First-principles data

* Pd₂PtCo₃O₆ in C2/m, no. 12, under an applied pressure of 5 GPa: DFT-PBE near-Fermi-level density of states (DOS, window half-width ≈ 0.4 eV) 0.292 states/eV per atom
* SrPbTi₂O₆ in P4/mmm, no. 123: LAK E_f -3.08 eV per atom
* NaLaTi₂O₆ in P4/mmm, no. 123, biaxially strained by +2% in the (110) plane, cell otherwise fixed: DFT-r2SCAN avg. NN distance rNN 2.111 angstrom, shortest Na–X distance (X in the first shell) 2.734 angstrom, longest Na bond length in the first coordination shell 2.891 angstrom
* PbSiN₂ in P3m1, no. 156, +0.5% isotropic strain within the (0001) plane: PBE+D3(BJ) lattice strain Δd/d0 of the (0001) planes -0.087 %
* Pb₈SSe₇ in Pmmm, no. 47: rev-vdW-DF2 crystallographic density Dx 8.027 g/cm³, avg. NN distance rNN 3.055 angstrom, a-axis lattice constant 4.339 angstrom, lattice parameter b 8.680 angstrom, lattice constant c 12.32 angstrom, average Pb-site bond length (3 nearest neighbors) 3.058 angstrom
* SnGeSe₂ in Pmc2₁, no. 26, -0.5% isotropic strain within the (001) plane: DFT (LDA) (remark: doubtful) electron effective mass 0.18 m_0
* Cd₄HgS₅ in P3m1, no. 156, ε_[0001] = +0.8%, uniaxial: DFT-PBEsol V/N 25.0 Å³ per atom
* BaSrZrTiO₆ in Pmmm, no. 47: DFT-PBE electron effective mass 0.63 m_0
* GeSiO4 in Cmmm, +3% shear strain between [001] and [010]: DFT (LDA) (remark: without LO-TO splitting) highest-frequency Γ mode without LO–TO splitting 895 cm⁻¹
* hexagonal La₂O₃: DFT-PBE lowest zone-center optical phonon frequency (negative if imaginary) 97.66 cm⁻¹, average high-frequency dielectric constant 4.754 [observed: electronic permittivity 4 (refractive index squared)]
* Pb₂HfTiO₆ in Pmm2, no. 25, ε_[010] = +0.75%, uniaxial: DFT-PBEsol calculated smallest direct gap 2.247 eV
* Mn₂Ir₂SnSi in Pmn2₁, no. 31, -1% isotropic strain within the (001) plane: DFT-PBE net spin moment 1.24 Bohr magnetons per atom
* trigonal BaSi₂, -3% isotropic strain within the (0001) plane: PET-MAD-S 1.6 (machine-learned potential) (remark: without LO-TO splitting) highest-frequency Γ mode without LO–TO splitting 462 cm⁻¹ [observed: BaSi2 (orthorhombic, Pnma): highest zone-centre phonon 486 cm⁻¹ (film, Raman microscopy)]
* CdMnZnS₃ in Imm2, no. 44, biaxially strained by +1.5% in the (001) plane, cell otherwise fixed: DFT-PBEsol (remark: doubtful) hole effective mass mh* harmonically averaged over directions 2.418 m_0
* GaAlNP in P3m1, -3% biaxial strain in the (0001) plane: DFT (LDA) (remark: without LO-TO splitting) highest-frequency Γ mode without LO–TO splitting 701 cm⁻¹
* InAuSb₂ in C2/m, no. 12: AM05 near-Fermi-level density of states (DOS, window half-width ≈ 0.2 eV) 0.454 states/eV per atom